Computed values

Crystal  Symmetry  System  measured  Method  E_vac − E_CBM [eV]
Sr4Ga(CN2)N3  P21/c  (010) slab, a half layer of Sr termination above Sr, from the bulk band edges  -  r2SCAN  0.18
ordered GaSb0.75As0.25  P-43m  (100) slab, a half layer of SbAs termination above 2 Ga, from the bulk band edges  -  HSE06  4.44
lithium metagermanate (Li2GeO3)  Cmc21  (110) slab, LiO termination above LiGeO, from the bulk band edges  -  HSE06  1.92
Ba2Pd(PO4)2  C2/m  (20-1) slab, Ba termination above O, from the bulk band edges  -  HSE06  1.70
Sr2Zn2Sb2O  P63/mmc  (0001) slab, Zn termination above Sb, from the bulk band edges  -  HSE06  3.65
BaCu(PO4)F  P212121  (100) surface, ending in O over O, from the bulk band edges  -  HSE06  3.83
cubic perovskite lanthanum aluminate  -  (100) slab, a half layer of LaO termination above AlO2, from the bulk band edges  -  HSE06  -0.11
C6H8Ag2N4O6S  P-1  (11-1) slab, H (out of AgCHO) termination above HO (out of HO2), a half layer of H, CNO, a half layer of H, O (out of HO2), AgH, CH2N2SO, C, AgCO (out of AgCHO) and H, from the bulk band edges  -  HSE06  3.83
ZnScRhO4  Imma  (001) surface, ending in half a plane of Rh2O4 over Zn, from the bulk band edges  -  HSE06  4.26
barium disilicate (BaSi2O5)  C2/c  (001) slab, a half layer of Ba termination above O, from the bulk band edges  -  r2SCAN  -0.26
Ba2SrAs4  Fdd2  (010) slab, BaAs termination above SrAs2, from the bulk band edges  -  r2SCAN+rVV10  2.63
α-ruthenium tetraphosphide  -  (001) slab, P termination above Ru, from the bulk band edges  -  HSE06  4.11
monoclinic lanthanum disulfide  -  (100) slab, S termination above La, from the bulk band edges  -  HSE06  4.65
tetragonal arsenic pentoxide  -  (100) slab, 2 O termination above As, from the bulk band edges  -  HSE06  7.10
Cu2B2SeS3  C2  (30-1) slab, S termination above Cu, from the bulk band edges  -  r2SCAN  3.47
Rb2S5  P212121  (001) surface, ending in Rb over S, from the bulk band edges  -  r2SCAN+rVV10  1.74
Sr3CoRuO6  C2/c  (001) slab, Sr termination above O, from the bulk band edges  -  r2SCAN+U  2.09
SrLa3MgAlO8  Amm2  (100) surface, ending in half a plane of O over La2MgO2, from the bulk band edges  -  HSE06  2.42
In6MoO12  R-3  (10-11) slab, InO2 termination above In, from the bulk band edges  -  r2SCAN  4.41
C10H8Br4CdN2  P21/c  (11-2) slab, HBr (out of HBr2) termination above N, from the bulk band edges  -  r2SCAN+rVV10  3.13
GeS  P4/nmm  (101) surface, ending in Ge over S, from the bulk band edges  GeS (Pnma): electron affinity 4.11 eV (photoemission ionisation energy minus band gap)  r2SCAN+rVV10  3.66
PZT 50/50 (Pb2ZrTiO6)  Cm  (010) slab, a half layer of O termination above Pb2ZrTiO2, from the bulk band edges  -  HSE06  2.93
Ba3HfSn2O9  P-3m1  (01-11) surface, ending in HfSn2O6 over Ba3O3, from the bulk band edges  -  r2SCAN  2.69
uranyl selenite (UO2(SeO3))  P21/m  (10-1) slab, 2 O termination above O2Se, from the bulk band edges  -  r2SCAN+rVV10  5.87